PET-OMat-S (machine-learned potential) predicts that Ni9Fe2Mn (Cmmm, No. 65) (-1% biaxial strain in the (001) plane) has a volume of 11.0 Å³/atom.
r²SCAN predicts that cobalt digermanide (Cmce, No. 64) has a volume of 14.1 Å³/atom.
rVV10 gives WSTe (P-6m2) a volume of 22.2 Å³/atom.
PBE+D3(BJ) gives RuTa4S8 (P-3m1, No. 164) a volume of 17.3 Å³/atom.
Experiment gives CuCl (P63mc) a volume of 21.25 Å³/atom (diffraction). revPBE gives wurtzite copper(I) chloride a volume of 21.1 Å³/atom.
LDA predicts that HgCd2F6 (P-3m1, No. 164) has a volume of 12.8 Å³/atom.
rev-vdW-DF2 predicts that MgGe2SnTe5 (P3m1) (-1% uniaxial strain along [0001]) has a volume of 28.4 Å³/atom.
GGA-PBE gives GaAlN2 (P3m1) a volume of 11.2 Å³/atom.
PET-MAD-S 1.6+D3(BJ) (machine-learned potential) gives ordered MoS0.75Se1.25 (P3m1, No. 156) (P3m1 order with 15% unlike pairs) a volume of 19.6 Å³/atom.
In experiments on PtSi (Pnma), the volume is 14.79 Å³/atom (diffraction). MACE-MPA-0 (machine-learned potential) gives platinum silicide (P2_13, No. 198) a volume of 14.8 Å³/atom.
GGA-PBEsol predicts that Sn2AuNi5 (Amm2, No. 38) has a volume of 13.4 Å³/atom.
Experiment gives NaNbO3 (R3c) a volume of 11.93 Å³/atom (84 K, diffraction). r²SCAN predicts that sodium niobate (R3c, No. 161) has a volume of 12.0 Å³/atom.
As measured, unstrained GaTi3 (P63/mmc) has a volume of 16.54 Å³/atom (diffraction). PET-OMat-S (machine-learned potential) predicts that D019 GaTi3 (P6_3/mmc, No. 194) (+1.5% biaxial strain in the (0001) plane) has a volume of 16.6 Å³/atom.
PET-MAD-S 1.6 (machine-learned potential) predicts that HgMg3STe3 (Pmm2, No. 25) has a volume of 31.4 Å³/atom.
When unstrained PtTe (R-3m) is measured, the volume is 22.65 Å³/atom (diffraction). rev-vdW-DF2 predicts that PtTe (R-3m, No. 166) (-2.4% biaxial strain in the (10-10) plane) has a volume of 22.6 Å³/atom.
r²SCAN gives HfZrGe2O8 (P2) (+1% biaxial strain in the (100) plane) a volume of 12.3 Å³/atom.